DFT (r2SCAN) gives HfTiNb2Si4 (space group Pm) a crystallographic density Dx of 7.000 g cm⁻³, a mean nearest-neighbour distance of 2.508 Å, a unit cell dimension a of 5.079 Å, a length of lattice vector b of 3.715 Å, a c-axis length of 6.595 Å and a cell angle beta (conventional cell) of 90.47 °.

DFT (PBE) gives Sr2TiSnO6 (space group P4/mmm) a crystallographic density Dx of 5.572 g cm⁻³, a mean nearest-neighbour distance of 2.143 Å, a unit cell dimension a of 4.033 Å, a c-axis length of 8.022 Å and an average Ti-site bond length (6 nearest neighbors) of 1.987 Å.

DFT (PBEsol) predicts that WC-type TaC (space group P-6m2) has a crystallographic density Dx of 14.13 g cm⁻³, a mean nearest-neighbour distance of 2.258 Å, a unit cell dimension a of 3.025 Å, a c-axis length of 2.863 Å and an average Ta-site bond length (6 nearest neighbors) of 2.258 Å. As measured, TaC (NaCl type, Fm-3m) has a density of 14.49 g/cm³.

DFT (PBE) predicts that Sn2CGe (space group P-4m2) has a crystallographic density Dx of 5.919 g cm⁻³, a mean nearest-neighbour distance of 2.385 Å, a unit cell dimension a of 3.964 Å, a c-axis length of 5.749 Å and an average Sn-site bond length (2 nearest neighbors) of 2.313 Å.

DFT (PBE) gives ZrTiSi2 (space group P21/m) a crystallographic density Dx of 4.934 g cm⁻³, a mean nearest-neighbour distance of 2.550 Å, a unit cell dimension a of 5.183 Å, a length of lattice vector b of 3.724 Å, a c-axis length of 6.811 Å and a cell angle beta (conventional cell) of 91.18 °.

DFT (PBE) predicts that SrHg (space group Pm-3m) has a crystallographic density Dx of 7.374 g cm⁻³, a mean nearest-neighbour distance of 3.480 Å, a unit cell dimension a of 4.019 Å and an average Sr-site bond length (8 nearest neighbors) of 3.480 Å. Experiment gives it a = 3.93 Å (CsCl type).

DFT (LDA) predicts that NiZnTe2 (space group R3m) has a crystallographic density Dx of 6.567 g cm⁻³, a mean nearest-neighbour distance of 2.466 Å, a unit cell dimension a of 4.067 Å, a c-axis length of 20.09 Å and an average Ni-site bond length (4 nearest neighbors) of 2.441 Å.

DFT (r2SCAN) predicts that cubic Laves phase HfZn2 has a crystallographic density Dx of 10.63 g cm⁻³, a mean nearest-neighbour distance of 2.723 Å, a unit cell dimension a of 7.283 Å and an average Hf-site bond length (16 nearest neighbors) of 3.053 Å. Experimentally, HfZn2 (Fd-3m) has a = 7.32 Å (experimental value quoted from Drašner and Blažina).

DFT (PBEsol) predicts that CaSnHfTiO6 (space group F-43m) has a crystallographic density Dx of 6.362 g cm⁻³, a mean nearest-neighbour distance of 2.121 Å, a unit cell dimension a of 7.949 Å and an average Ca-site bond length (12 nearest neighbors) of 2.811 Å.

PBE+D3(BJ) predicts that Mo3PtS8 (space group P-6m2) has a crystallographic density Dx of 5.846 g cm⁻³, a mean nearest-neighbour distance of 2.411 Å, a unit cell dimension a of 3.184 Å, a c-axis length of 23.92 Å and an average Pt-site bond length (6 nearest neighbors) of 2.423 Å.

DFT (PBEsol) predicts that RuCoNiAl6 (space group Imm2) has a crystallographic density Dx of 4.566 g cm⁻³, a mean nearest-neighbour distance of 2.442 Å, a unit cell dimension a of 4.011 Å, a length of lattice vector b of 5.709 Å, a c-axis length of 12.09 Å and an avg. 1NN shell distance (Al site) of 2.685 Å.

DFT (PBEsol) predicts that inverse perovskite Ba3PbO (space group Pm-3m) has a crystallographic density Dx of 6.595 g cm⁻³, a mean nearest-neighbour distance of 2.939 Å, a unit cell dimension a of 5.428 Å and an average Ba-site bond length (2 nearest neighbors) of 2.714 Å. When it is measured, a = 5.489 Å (single crystal, 295 K, single-crystal X-ray diffraction).

DFT (PBE) gives RuNi3Si4 (space group Pm) a crystallographic density Dx of 6.410 g cm⁻³, a mean nearest-neighbour distance of 2.324 Å, a unit cell dimension a of 5.436 Å, a length of lattice vector b of 3.078 Å, a c-axis length of 6.030 Å and a cell angle beta (conventional cell) of 90.15 °.

DFT (PBE) gives PdFePtNi9 (space group P4mm) a crystallographic density Dx of 10.38 g cm⁻³, a mean nearest-neighbour distance of 2.521 Å, a unit cell dimension a of 3.619 Å, a c-axis length of 10.81 Å and an average Pd-site bond length (12 nearest neighbors) of 2.580 Å.

rVV10 gives GeZnO2 (space group Pmma) a crystallographic density Dx of 4.504 g cm⁻³, a mean nearest-neighbour distance of 2.047 Å, a unit cell dimension a of 5.404 Å, a length of lattice vector b of 5.445 Å, a c-axis length of 4.260 Å and an average Ge-site bond length (4 nearest neighbors) of 2.120 Å.

DFT (PBEsol) gives Ba2ScNbO6 (space group Pmm2) a crystallographic density Dx of 6.073 g cm⁻³, a mean nearest-neighbour distance of 2.144 Å, a unit cell dimension a of 4.086 Å, a length of lattice vector b of 8.235 Å, a c-axis length of 4.132 Å and an average Ba-site bond length (6 nearest neighbors) of 2.817 Å.